Simulation summary

We ran vdW-DF-C09 on inverse Heusler FeGaTi2 (space group F-43m, cubic) (+2.4% uniaxial strain along [111]) and found that its density of states within about 0.2 eV of the Fermi level is 1.648 states/eV per atom and its mean Fermi velocity is 1.461 10⁵ m/s.
We ran PBEsol on LaPd6Zr (space group P4/mmm, tetragonal) (+0.75% uniaxial strain along [100]) and found that its density of states within about 0.2 eV of the Fermi level is 0.180 states/eV per atom, its energy relative to the unstrained cell is 0.504 meV/atom and its uniaxial stress, positive in tension is 1.278 GPa.
We ran HSE06 on MgRh2Ta (space group Fm-3m, cubic) and found that its density of states within about 0.2 eV of the Fermi level is 0.515 states/eV per atom and its mean Fermi velocity is 4.420 10⁵ m/s.
We ran HISS on C2CaCoNi (space group I-4m2, tetragonal) and found that its density of states within about 0.2 eV of the Fermi level is 0.280 states/eV per atom, its shear modulus (Hill average) is 67.97 GPa, its Young's modulus (Hill average) is 177.6 GPa, its elastic constant C11 is 343.8 GPa, its elastic constant C12 is 93.60 GPa and its elastic constant C13 is 69.03 GPa.
We ran optB88-vdW+SOC on Cr3FeS4 (space group I-42m, tetragonal) (remark: doubtful) and found that its density of states within about 0.2 eV of the Fermi level is 0.721 states/eV per atom, its largest spin moment on one atom is 3.139 μB and its largest orbital moment on one atom, in size is 0.067 μB.
We ran HSE03 on PbPd2Sc2 (space group P4/mbm, tetragonal) (remark: doubtful) and found that its density of states within about 0.2 eV of the Fermi level is 0.402 states/eV per atom.
We ran HSE06 on Ag3Al3Co2 (space group P4/mmm, tetragonal) (at 5 GPa) and found that its density of states within about 0.2 eV of the Fermi level is 0.237 states/eV per atom, its spin polarisation near the Fermi level is -9.63 % and its largest spin moment on one atom is 1.538 μB.
We ran r2SCAN+D3(BJ)-ATM on MgLa4Ag2Zn (space group R-3m) (-0.5% uniaxial strain along [0001]) and found that its density of states within about 0.2 eV of the Fermi level is 1.013 states/eV per atom, its energy relative to the unstrained cell is 0.156 meV/atom and its uniaxial stress, positive in tension is -0.343 GPa.
When As2CaCu4 (space group R-3m, rhombohedral) (+2.4% shear strain between [11-20] and [1-100]) is calculated with LDA, the density of states within about 0.2 eV of the Fermi level is 0.200 states/eV per atom.
When post-perovskite manganese(III) oxide is calculated with AM05, the density of states within about 0.2 eV of the Fermi level is 0.409 states/eV per atom, the spin polarisation near the Fermi level is 49.36 % and the largest spin moment on one atom is 4.244 μB. As measured, Mn2O3 (Pbca) has an ordered moment of 3.3 μB (for Mn, 2 K, neutron powder diffraction).
When CN3VZr3 (space group P4/mmm, tetragonal) is calculated with PBEsol (remark: not the ground state), the density of states within about 0.2 eV of the Fermi level is 0.484 states/eV per atom, the spin polarisation near the Fermi level is 30.76 %, the shear modulus (Hill average) is 171.5 GPa, the Young's modulus (Hill average) is 421.4 GPa, the elastic constant C11 is 542.0 GPa and the elastic constant C12 is 102.8 GPa.
When Ag5Lu4Zr (space group P4/mmm, tetragonal) is calculated with LDA, the density of states within about 0.2 eV of the Fermi level is 0.778 states/eV per atom.